How well do first-principles methods describe HgC12N6H8Cl2 (P-1)?

Volume. Measurements give 12.29 Å³/atom (298 K, diffraction). Calculations give 11.48 Å³/atom with r²SCAN+rVV10.